Crystal & Symmetry & System & measured & Functional & Remark & Result \\
\hline
monoclinic AgCuSnTe₃ & No. 11 & -0.8% strain applied along the [100] axis & - & PBEsol & - & density of states within about 0.4 eV of the Fermi level 0.442 states/eV per atom; energy relative to the unstrained cell 0.378 meV/atom; uniaxial stress, positive in tension -0.458 GPa \\
cubic Co₂FeGa & No. 225 & - & saturation moment per atom = 1.29 μB (at 4.2 or 5 K) & HSE06 & - & net moment 1.5 μB/atom \\
orthorhombic Cu₂HgS₂Se₂Sn & No. 42 & +1.6% (001) biaxial strain & - & PBEsol & - & volume 23 Å³/atom \\
cubic CsPbCl3 & Pm-3m & -2% biaxial strain in the (001) plane & - & SCAN & - & mean electron mass 0.27 m_e \\
rhombohedral S₈V₃Zr & No. 166 & - & - & LDA & doubtful: it includes the strain energy of another functional's geometry & energy of formation -1.2 eV/atom \\
Sn2TiPtSe8 & P2/m & at 2 GPa & - & HSE06 & - & computed band gap 0.0 eV \\
cubic Ni₂Sc & No. 227 & - & - & PBEsol & without LO-TO splitting & top optical phonon 342 cm-1 \\
tetragonal Ag₂Al₂GeTa & No. 139 & at the lattice parameters of TaNi₂Al₂Ge & - & PBEsol & - & density of states within about 0.4 eV of the Fermi level 0.467 states/eV per atom \\
monoclinic C₅Ge₄Si₇ & No. 6 & - & - & r2SCAN & - & density 3.829 g/cm³; mean distance to the nearest neighbour 1.934 Å; lattice constant a 7.245 Å; lattice constant b 2.733 Å; lattice constant c 12.10 Å; β of the conventional cell 98.00 ° \\
La3CuHfSe7 & P63 & - & - & PET-OMat-S (machine-learned potential) & - & lowest optical phonon at the zone centre (negative if imaginary) 40.50 cm⁻¹ \\
orthorhombic AlFe₂Ge & No. 42 & treated as non-magnetic & - & r2SCAN & - & density of states within about 0.4 eV of the Fermi level 0.837 states/eV per atom \\
rock-salt InP & No. 225 & under 1 GPa pressure & InP (F-43m) at ambient pressure: volume = 25.03 Å³/atom (diffraction) & PBEsol & - & volume 20 Å³/atom \\
tetragonal CrRu₄V₅ & No. 123 & - & - & HSE06 & - & computed band gap 0.0 eV \\
Ag7Ga3 & C2/m & - & - & PBEsol & - & lowest optical phonon at the zone centre (negative if imaginary) 39.57 cm⁻¹ \\
monoclinic ordered Cd₀.₅Hg₀.₅S & No. 4 & - & - & B3LYP & doubtful: it includes the strain energy of another functional's geometry & energy relative to the Pna21 order -0.257 meV/atom \\
PbSe₂Sn & - & 2D sheet & - & HSE06@PBE & - & computed smallest direct gap 2.240 eV \\